1. Ni6AlSb (Pmm2): MACE-MPA-0 (machine-learned potential) cell volume per atom 12.1 Å³/atom
2. hcp Co (P63/mmc), Zn substituting for Co, 2.78% Zn: PBEsol a-axis length 2.461 Å, length of lattice vector c 3.980 Å, average bond length at the dopant site (12 nearest neighbors) 2.484 Å, change in average atomic volume 0.576 %
3. InAlS3 (Cm), isolated sheet, layer count 1: PBE+D3 (remark: doubtful) ionization energy 6.50 eV
4. SnPb2Si3Ge6 (Cm): PET-OMAD-S (machine-learned potential) bulk elastic modulus 56 GPa
5. delafossite LaCuO2 (R-3m), (11-20) slab, 5.7 Å thin film: PBE calculated energy band gap 1.74 eV
6. Hf2TiIrSi4 (Pm), zirconium-for-hafnium substitution (site 1 of 2), 12.5% Zr-doped: vdW-DF2 electronic DOS in a window of about ±0.4 eV centered on the Fermi energy 0.479 states/eV per atom
7. MgZn5S4Te2 (P3m1): PBEsol a-axis length 3.969 Å, length of lattice vector c 19.86 Å
8. B2 AlCo: LDA calculated energy band gap 0.00 eV [lab value: band gap = 0 eV (metallic, no gap)]
9. Ta2Mo2O11 (R-3m): CHGNet 0.3.0+D3(BJ) (machine-learned potential) cell volume per atom 15.8 Å³/atom
10. BiSbSe3 (R3m), sheet, 2 layers: MS2 (remark: doubtful) ionization energy 5.39 eV
11. ZnCdGa4O8 (F-43m): MACE-MPA-0 (machine-learned potential) aggregate shear-wave velocity VS 3.139 km s⁻¹, Debye temperature from elastic constants 466.3 K
12. rock salt NaH: HSE06@PBE calculated energy band gap 4.83 eV
13. WMo (Cmmm), (010) slab, 4.5 Å thin film: PBE electronic DOS in a window of about ±0.2 eV centered on the Fermi energy 1.062 states/eV per atom
14. Cd3Se2Te (P3m1), (11-20) surface, 8.8 Å film: LDA EA 4.52 eV
15. NiPt, (110) film, about 8 Å thick ({100} on the underlying cubic axes), with Au for the outermost Pt: PBEsol magnetization M 0.42 μB/atom
16. RuCuAl2 (Cmme), (110) surface, 8.6 Å film: PBEsol vacuum work function 4.72 eV
17. SnPtS4 (C2/m): PBE+D3(BJ) (remark: doubtful) harmonic average of the effective mass of holes over crystal directions 0.578 mₑ
18. ThBi2 (P4/nmm), (100) slab, 11.3 Å thin film: PBEsol vacuum work function 3.98 eV
19. Si3C (P-4m2), neutral O interstitial, 32-atom cell: LDA electronic DOS in a window of about ±0.4 eV centered on the Fermi energy 0.151 states/eV per atom
20. orthorhombic La2Ti2O7 (Cmc2_1), yttrium-for-lanthanum substitution (12-fold site), 1 out of 8: r2SCAN ΔE_sub -0.16 eV
21. In2Si2O7 (C2/m): PBE calculated largest energy gap near the Fermi level 2.728 eV, calculated E_LUMO − E_HOMO 2.728 eV
22. WC-type VC, (11-20) slab, 9.8 Å thin film: PBEsol average nearest-neighbor distance 2.012 Å, film thickness t from the outermost nuclear positions 8.155 Å, minimum interatomic distance 1.888 Å
23. SrAlGeH (P3m1), (11-20) slab, 8.5 Å thin film: HSE06@PBE calculated min. direct gap 1.318 eV
24. SnSiO4 (Pc), neutral O interstitial, 24-atom cell, from the pure elements: LDA (remark: doubtful: it includes the strain energy of another functional's geometry) E_f 0.57 eV
25. Sn2Ge5Si (P3m1), P substituting for Sn (next to 1 Ge and 3 Si), 1 in 8: PBE calculated E_LUMO − E_HOMO 0.000 eV
26. hexagonal GaP: PBEsol calculated energy band gap 1.24 eV [lab value: GaP (P63mc): band gap = 2.19 eV (nanostructure, film, 10 K, photoluminescence excitation)]
27. γ-P3N5 (Imm2): PBEsol average electronic part of the relative permittivity 5.318, long-wavelength refractive index n∞ averaged over polarisation directions 2.306
28. AgAl (P-6m2): PET-MAD-S 1.6 (machine-learned potential) cell volume per atom 16.5 Å³/atom [lab value: AgAl (R-3m): volume = 17.18 Å³/atom (diffraction)]
29. GaAl2P3, (010) surface slab, t_film ≈ 12 Å, surface ∥ parent {110}_cubic: PBEsol a-axis length 3.861 Å, b 5.455 Å, average nearest-neighbor distance 2.344 Å, distance between the outermost atomic planes 10.07 Å
30. PtPb4 (P4/nbm), (101) slab, 6.7 Å thin film: PBEsol γ_surf 0.48 J/m^2
31. Si5Ge3 (P-43m): MACE-MPA-0 (machine-learned potential) frequency of the highest optical mode at Γ in the computed cell 373.7 cm⁻¹, ΔE_mix vs. Fd-3m Ge and Fd-3m Si 19.78 meV/atom
32. TaMoS4 (P-6m2), rhenium-for-molybdenum substitution, 1 out of 4: r2SCAN+rVV10 ΔE_sub 1.44 eV